DFT results

| formula | space group | case | functional | remark | result | expt. |
|---|---|---|---|---|---|---|
| ScIn2N3 (100) | Cmc21 | 16.0 Å film | HSEsol | - | computed smallest direct gap 2.363 eV | - |
| 1T-Nb2CS2 | P-3m1 | sheet, 3 layers | PBE+D3(BJ) | - | cleavage energy 0.6 J/m² | - |
| ordered W0.5Mo0.5S2 | - | vanadium substituting for molybdenum in a sheet, under +2% of biaxial strain in its plane, 25% V | SCAN | doubtful: the moment doesn't fit the electron count, so bands are partly filled on this k-mesh | net spin moment of the cell 0.500 μB; largest spin moment on one atom 0.462 μB | - |
| InGa3Se2S2 | P3m1 | - | DFT-LDA | - | energy of formation -0.6 eV per atom | - |
| Ag2InGaSe4 | I-4 | - | DFT (PBE) | - | density 5.442 g/cm³; mean distance to the nearest neighbour 2.537 Å; lattice constant a 6.115 Å; lattice constant c 11.69 Å; mean distance from Ga to its 4 nearest neighbours 2.462 Å; mean distance from In to its 4 nearest neighbours 2.644 Å | - |
| Pt2AgCu4Al3 | Cm | - | MACE-MPA-0 (machine-learned potential) | - | bulk modulus 115 GPa | - |
| RuNiAl2 | P4/mmm | iridium substituting for ruthenium, 1 in 8 | DFT (PBE) | - | density of states within about 0.4 eV of the Fermi level 0.340 states/eV per atom | - |
| ordered Cd0.5Zn0.5O (11-20) | P3m1 | 16.8 Å film | DFT (PBEsol) | - | surface energy 0.7 J/m² | - |
| ZrSi2 (001) | Cmcm | 3.7 Å film | DFT (PBEsol) | doubtful | density of states within about 0.2 eV of the Fermi level 0.588 states/eV per atom | - |
| Al3N2As | Cm | Ge substituting for As, 1 in 5 | r2SCAN meta-GGA | doubtful: it includes the strain energy of another functional's geometry | substitution energy 0.4 eV | - |
| LiAgTa2O6 | R32 | - | r2SCAN meta-GGA | - | energy of formation -2.6 eV per atom | - |
| Mo (111) | - | 5.4 Å film | DFT (PBEsol) | - | work function 4.1 eV | work function = 4.4 eV (single crystal, (111) face, thermionic emission) |
| WPt (001) | Pmma | 15.0 Å film | EAM (force field) | - | surface energy 1.9 J/m² | - |
| CaPd2Ge2 | I4/mmm | (100) surface, 6.4 Å film | DFT (PBEsol) | - | work function 4.0 eV | - |
| IrAl3 | C2/m | - | DFT-LDA | - | density of states within about 0.2 eV of the Fermi level 0.304 states/eV per atom; mean Fermi velocity 6.007 10⁵ m/s | - |
| KMo2AgC2 (11-20) | P-6m2 | 7.8 Å film | DFT (PBEsol) | - | work function 2.9 eV | - |
| Hf5C2N3 | I4/mmm | - | PET-MAD-S 1.6 (machine-learned potential) | - | elastic constant C44 131.9 GPa | - |
| α-Sn (110) | - | 11.7 Å film, hydrogen-capped | PBEsol+D3(BJ) | - | ionization potential 4.4 eV | - |
| Ta5NbN6 | P-62m | - | DFT (PBEsol) | - | energy of formation -1.4 eV per atom | - |
| KO4Cl | - | thin (001)-oriented layer, about 7 Å thick, with Se for the outermost O | HSE06@PBE | - | computed smallest direct gap 2.362 eV | - |
| Zr4CN3 | C2/m | - | SevenNet-0 (machine-learned potential) | - | lowest optical phonon at the zone centre (negative if imaginary) 130.3 cm⁻¹ | - |
| ScGaO3 | C2/m | - | DFT (PBEsol) | - | mean electron mass 0.43 electron masses | - |
| lautite (CuAsS) | Pnma | (100) face, 17.1 Å film | r2SCAN meta-GGA | doubtful: it includes the strain energy of another functional's geometry | surface energy 0.4 J/m² | - |
| TaPO5 | C2/c | - | DFT (PBEsol) | - | volume 13 Å³ per atom | TaPO5 (P21/c): volume = 14.08 Å³/atom (diffraction) |
| A-type Lu2O3 | - | - | DFT (PBEsol) | - | static permittivity 21 | Lu2O3 (cubic, Ia-3): static permittivity = 12.5 (bulk value) |
| Sn2S3Te | Ima2 | N substituting for S (site 1 of 2), 1 in 12 | DFT (PBE) | doubtful | substitution energy 2.2 eV | - |
| HfSnSe2Te2 | Pm | two-dimensional crystal, 2 layers | DFT-LDA | doubtful | work function 5.6 eV | - |
| SrGa2 | P6/mmm | lanthanum substituting for strontium, 1 in 8 | revPBE+D3(BJ) | - | density of states within about 0.4 eV of the Fermi level 0.448 states/eV per atom | - |
| Sn2Ge6TeSSe6 | Cm | - | r2SCAN meta-GGA | - | hole mass (harmonic mean over directions) 0.444 m_e | - |
| Ag | Fm-3m | (111) surface, 7.2 Å film | DFT (PBE) | - | surface energy 0.7 J/m² | Ag (Fm-3m): mean surface energy = 1.13 J/m² (solid-vapor interface) |
| ordered HfGe0.5Si1.5 | C2 | - | DFT (PBEsol) | - | energy of formation -0.6 eV per atom | - |
| tetrataenite (NiFe) | - | - | DFT-LDA | - | volume 10 Å³ per atom | volume = 11.49 Å³/atom (diffraction) |